Calculated properties

Si2GeC in P-4m2, +0.8% uniaxial strain along [110] by GGA-PBEsol => electronic density of states near the Fermi level (within about 0.2 eV) 0.213 states/eV per atom, average v_F 5.117 10⁵ m/s
NbMoS₄, freestanding sheet, +1.5% in-plane uniaxial strain perpendicular to the shortest lattice vector, other dimensions fixed by GGA-PBEsol => electronic density of states near the Fermi level (within about 0.2 eV) 0.467 states/eV per atom, E_strained − E_unstrained 2.325 meV atom⁻¹, uniaxial stress (tension positive) 1.775 N/m
CuGaSTe in R3m, #160, uniaxial strain ε = +2% along [0001] by HSE (remark: doubtful: the step to a band edge, which was taken from another method's bands, may not hold here) => calculated bandgap 0.9 eV
LiBiTe₂ in R3̄m, #166 by GGA-PBE (remark: without LO-TO splitting) => highest-frequency Γ mode without LO–TO splitting 182 cm-1
ordered CsCl₀.₅Br₀.₅ in P4mm, #99, -1.5% biaxial strain parallel to (001), zero out-of-plane strain by PBE0@PBE => calculated lowest direct band-gap energy E_dir 6.427 eV
NiZnTi2O6 in R3 by WC => magnetic moment per atom 0.2 μB/atom
ordered W₀.₅Mo₀.₅Si₂ in Cmmm, #65 by GGA-PBEsol => softest optical mode frequency at q = 0 (negative if unstable) 176.6 cm-1
rutile-type silicon(IV) oxide, uniaxial strain ε = +1.2% along [110] by MACE-MPA-0 (machine-learned potential) => atomic volume 8 Å3/atom [observed: unstrained SiO2 (P42/mnm): volume 7.77 Å³/atom (diffraction)]
CsInSe in Cmcm by GGA-PBEsol => atomic volume 36 Å3/atom
BaCaHfTiO₆ in F4̄3m, #216 by GGA-PBE => mean electronic dielectric constant ε_∞ 5.359
Pb₃HgSnS₅ in I4mm, #107, at 4 GPa by GGA-PBEsol => unit-cell parameter a 4.037 angstrom, c 28.18 angstrom, mass density 7.965 g/cm3, avg. NN distance r_NN 2.746 angstrom, shortest S–neighbor distance in the first coordination shell 2.636 angstrom, maximum distance from S to its first-shell neighbors 2.970 angstrom
ordered In₀.₈₇₅Al₀.₁₂₅As in Pmm2, #25, biaxially strained by +3% in the (001) plane by PET-OMAD-S (machine-learned potential) => E_strained − E_unstrained 10.51 meV atom⁻¹, mean in-plane stress (negative in compression) 1.942 GPa
PtWSe₄ in P2/m, #10, at 4 GPa by r²SCAN => electronic density of states near the Fermi level (within about 0.2 eV) 0.508 states/eV per atom
ReO3-type aluminium trifluoride, biaxially strained by -1% in the (001) plane by GGA-PBEsol => mass density 2.976 g/cm3, avg. NN distance r_NN 1.801 angstrom, shortest F–neighbor distance in the first coordination shell 1.795 angstrom, maximum distance from F to its first-shell neighbors 1.818 angstrom, ε_⊥ (normal to the (001) plane) 0.249 % [observed: unstrained AlF3 (R-3c): density 3.07 g/cm³ (288 to 298 K)]
RhCoCuNi in C2, #5 by AM05 => magnetic moment per atom 0.8 μB/atom
PdP2 in C2/c, +1.5% biaxial strain in the (001) plane by GGA-PBEsol => calculated bandgap 0.3 eV [observed: unstrained PdP2 (C2/c): band gap 0.65 eV]